Calculated properties

formula & symmetry & system & expt. & functional & remark & result \\
\hline
V2WCrN2 & P4mm, tetragonal & - & - & GGA-PBEsol & - & density of states within about 0.2 eV of the Fermi level 0.482 states/eV per atom \\
Ni2Cu3 & I4/mmm & +2% uniaxial strain along [110] & - & MEAM (force field) & - & energy relative to the unstrained cell 1.461 meV/atom; uniaxial stress, positive in tension 2.094 GPa \\
CdZnS2 & Pm, monoclinic & - & - & GGA-PBEsol & - & volume 22 Å³ per atom \\
Ca2CdZnS4 & P4/mmm, tetragonal & - & - & PET-OMAD-S (machine-learned potential) & - & formation energy -1.3 eV per atom \\
YScInN3 & Imm2 & - & - & GGA-PBE & - & calculated band gap 1.2 eV \\
SnSi7 & Cm, monoclinic & - & - & HSE & - & calculated smallest direct gap 1.048 eV \\
Pt4GeSi & P-6m2, hexagonal & - & - & GGA-PBE & - & density of states within about 0.2 eV of the Fermi level 0.453 states/eV per atom \\
NbSSe & R3m, rhombohedral & - & - & GFN1-xTB (tight binding) & - & volume 16 Å³ per atom \\
Fe7Co & C2/m, monoclinic & - & - & GGA-PBE & - & formation energy 0.0 eV per atom \\
auricupride (AuCu3) & - & - & volume 13.08 Å³/atom (diffraction) & PET-MAD-S 1.6 (machine-learned potential) & - & volume 13 Å³ per atom \\
HfCrN2 & P-6m2, hexagonal & - & - & r²SCAN & - & density of states within about 0.2 eV of the Fermi level 0.356 states/eV per atom; mean Fermi velocity 2.962 10⁵ m/s; spin polarisation near the Fermi level 43.28 %; largest spin moment on one atom 2.848 μB \\
CdTe & - & uniaxial strain ε = +1.2% along [110] & unstrained CdTe (zincblende, F-43m): hole mass 0.66 m_e & GGA-PBE & - & hole mass (harmonic mean over directions) 0.146 m_e; energy relative to the unstrained cell 0.544 meV/atom; uniaxial stress, positive in tension 0.454 GPa \\
Cs4TiSe4 & P-43m & - & - & LDA & - & shear modulus (Hill average) 7.68 GPa; Young's modulus (Hill average) 20.19 GPa; elastic constant C11 33.52 GPa; elastic constant C12 10.32 GPa; elastic constant C44 5.80 GPa \\
ZrPtSe4 & C2/m, monoclinic & - & - & LDA & doubtful & density of states within about 0.2 eV of the Fermi level 0.229 states/eV per atom \\
TiTaNbC3 & P-3m1, trigonal & P-3m1-type order, 33% pairs of dissimilar atoms & - & revTPSS & doubtful: it includes the strain energy of another functional's geometry & formation energy -0.8 eV per atom \\
Co5Pt2Cu & P3m1, trigonal & +1.5% biaxial strain in (0001), no Poisson relaxation & - & GGA-PBEsol & - & density of states within about 0.2 eV of the Fermi level 0.930 states/eV per atom; spin polarisation near the Fermi level -62.86 %; largest spin moment on one atom 1.879 μB; mean in-plane stress, positive in tension 7.954 GPa \\
SnSi6C7 & R3m, rhombohedral & uniaxial strain ε = -1.5% along [0001] & - & GFN1-xTB (tight binding) & - & mean electron effective mass 0.61 electron masses \\
SnSb2Te4 & - & two-dimensional (2D) nanosheet, biaxial strain ε∥ = +2% & - & HSE06@PBE & - & calculated smallest direct gap 0.955 eV \\
ferruccite (NaBF4) & - & under biaxial strain of -1% in the (001) plane & - & GGA-PBEsol & - & calculated smallest direct gap 8.073 eV \\
ZnV2O6 & C2/m & +0.8% biaxial strain in the (100) plane & - & r²SCAN & doubtful: this method may have relaxed the cell to another structure than the given one & calculated smallest direct gap 2.796 eV \\
ScAlN2 & P3m1, trigonal & - & - & GGA-PBEsol & without LO-TO splitting & highest zone-center phonon frequency 662 cm⁻¹ \\
SrNi2O4 & Pnma, orthorhombic & - & - & PBE+U & - & net magnetic moment 0.3 μB per atom \\
MgSnO2 & Ama2, orthorhombic & - & - & HSE06@PBE & - & calculated band gap 1.7 eV \\
rock-salt SnS & - & - & volume 24.39 Å³/atom (diffraction) & GGA-PBE & - & volume 25 Å³ per atom \\
GaInNSb & P4/mmm, tetragonal & - & - & GGA-PBEsol & - & density 7.299 g/cm³; mean distance to the nearest neighbour 2.578 Å; lattice constant a 3.759 Å; lattice constant c 5.156 Å; mean distance from the N site to its 8 nearest neighbours 2.899 Å \\
Al4Br7 & R-3m & - & - & GGA-PBEsol & - & formation energy -0.8 eV per atom \\
NaYZr2O6 & Amm2, orthorhombic & - & - & PBE0@PBE & - & calculated smallest direct gap 6.150 eV \\
LiAlSn2O6 & R3 & - & - & SevenNet-l3i5 (machine-learned potential) & - & volume 11 Å³ per atom \\
Fe7Ni & P-6m2, hexagonal & - & - & GGA-PBEsol & - & volume 10 Å³ per atom \\
CsLaZr2O6 & Amm2 & - & - & GGA-PBE & - & volume 15 Å³ per atom \\
high quartz (SiO2) & - & under biaxial strain of +1% in the (10-10) plane & unstrained SiO2 (P6222): volume 13.23 Å³/atom (diffraction) & SCAN & - & volume 14 Å³ per atom \\
PbCdS2 & P3m1 & - & - & LDA & - & mean electron effective mass 0.37 electron masses \\